LiY2RuO6 (P2_1/c) | HSE06 | largest spin moment on one atom 2.146 μB
PdAuAg2Sn6 (P2) | PET-OMat-S (machine-learned potential) (remark: doubtful: it relaxed to a cell whose proportions differ from the given one's by over 8%; without LO-TO splitting) | highest zone-center phonon 160 cm-1
Cs2IrF6 (Fm-3m), biaxially strained by +1% in the (111) plane | PBEsol | volume 20.3 Å³/atom [lab value: unstrained Cs2IrF6 (P-3m1): volume 18.78 Å³/atom (296 K, diffraction)]
Ir3InB (R-3m) | LDA | density of states within about 0.2 eV of the Fermi level 0.621 states/eV per atom